First-principles data

| crystal | space group | system | functional | theoretical E_g (DD-RSH-CAM) [eV] | measured |
|---|---|---|---|---|---|
| orthorhombic MgAlON | Pca2_1 | against: water | DD-RSH-CAM | 5.64 | - |
| rhombohedral Bi2SnTe4 | R-3m | - | DD-RSH-CAM | 0.52 | - |
| cubic double perovskite Sr2AlTaO6 | - | - | DD-RSH-CAM | 6.58 | - |
| CuPt-ordered GaAlAs2 | - | - | DD-RSH-CAM | 1.98 | - |
| chalcopyrite CuGaS2 | - | - | DD-RSH-CAM | 2.80 | band gap 2.43 eV (chalcopyrite, direct) |
| wurtzstannite Cu2CdGeS4 | - | - | DD-RSH-CAM | 2.26 | band gap 2.05 eV (orthorhombic wurtzite-like, quoted from earlier experiment) |
| SnBrF | P4/nmm | atoms: as cut | DD-RSH-CAM | 3.24 | - |
| cubic Mg3ZnO4 | Pm-3m | - | DD-RSH-CAM | 6.17 | - |